Task: estimate the r²SCAN result for tetragonal Sr-Pt-Zn compound SrPt₂Zn₂ (I4/mmm, No. 139).
Answer: formation energy -0.7 eV per atom

Task: estimate the r²SCAN result for Sr4SnRuO8 (P4/mmm).
Answer: formation energy -2.5 eV per atom

Q: What does r²SCAN give for rhombohedral Cs₂AcU₃O₁₂ (cesium actinium uranium oxide) (R-3m, No. 166)?
A: The formation energy is -3.1 eV per atom.

Q: What does r²SCAN+rVV10 give for orthorhombic CrTa₄Te₄ (chromium tantalum telluride) (Pbam, No. 55)?
A: The formation energy is -0.4 eV per atom.

Q: What does r²SCAN give for monoclinic Pt-Ag-Au compound PtAgAu (C2/m, No. 12)?
A: The formation energy is 0.0 eV per atom.

Task: estimate the r²SCAN+rVV10 result for TlTe (I4/mcm).
Answer: formation energy -0.3 eV per atom
Measurements on it find a formation enthalpy of -45 kJ/mol (at 298 K, by electromotive force measurements).

Q: What does r²SCAN+rVV10 give for rhombohedral Li₈NpTe₆ (lithium neptunium telluride) (R-3, No. 148)?
A: The formation energy is -1.1 eV per atom.

Task: estimate the r²SCAN result for monoclinic KLiPO₃F·H₂O (P2₁/c, No. 14).
Answer: formation energy -2.2 eV per atom

Q: What does r²SCAN+rVV10 give for Ba2AgPaS5 (Cmc21)?
A: The formation energy is -1.9 eV per atom.

Task: estimate the r²SCAN+rVV10 result for monoclinic RhTi₂Se₆ (rhodium titanium selenide) (C2/m, No. 12).
Answer: formation energy -1.0 eV per atom

Task: estimate the r²SCAN result for monoclinic Y₂Ta₄Co₃C₃ (yttrium tantalum cobalt carbide) (C2/c, No. 15).
Answer: formation energy -0.4 eV per atom

Q: What does r²SCAN give for tetragonal Hf-Ta-Ga compound HfTaGa₆ (P4/mmm, No. 123)?
A: The formation energy is -0.3 eV per atom.

Q: What does r²SCAN give for monoclinic Li₄PaSe₄ (lithium protactinium selenide) (C2/m, No. 12)?
A: The formation energy is -1.5 eV per atom.

Q: What does r²SCAN give for hexagonal Zr₅ZnSb₃ (zirconium zinc antimonide) (P6₃/mcm, No. 193)?
A: The formation energy is -0.8 eV per atom.

Q: What does r²SCAN give for MgNi2Ga2 (P-3m1)?
A: The formation energy is -0.3 eV per atom.

Task: estimate the r²SCAN+U result for orthorhombic Ce₃TiO₇ (cerium titanium oxide) (Cmcm, No. 63).
Answer: formation energy -3.7 eV per atom

Q: What does r²SCAN give for orthorhombic Mg-Ru-Au compound Mg₈RuAu₂ (Immm, No. 71)?
A: The formation energy is -0.3 eV per atom.

Q: What does r²SCAN+rVV10 give for monoclinic Ba-Ca-Bi compound Ba₃Ca₂Bi₄ (C2/m, No. 12)?
A: The formation energy is -1.1 eV per atom.

Task: estimate the r²SCAN result for C36 Fe₂Hf (P6₃/mmc, No. 194).
Answer: formation energy -0.2 eV per atom

Q: What does r²SCAN+rVV10 give for tetragonal Rb₄OBr₂ (I4/mmm, No. 139)?
A: The formation energy is -1.6 eV per atom.

Task: estimate the r²SCAN result for TiNbMnRh (P4mm).
Answer: formation energy -0.4 eV per atom

Q: What does r²SCAN give for tetragonal Cs₄Pb₃F₁₀ (cesium lead fluoride) (I4/mmm, No. 139)?
A: The formation energy is -2.7 eV per atom.

Q: What does r²SCAN+U give for 3R-NiAgO₂ (R-3m, No. 166)?
A: The formation energy is -0.8 eV per atom.

Q: What does r²SCAN+rVV10 give for monoclinic Ba₂CaPbSe₄ (barium calcium lead selenide) (P2/m, No. 10)?
A: The formation energy is -1.9 eV per atom.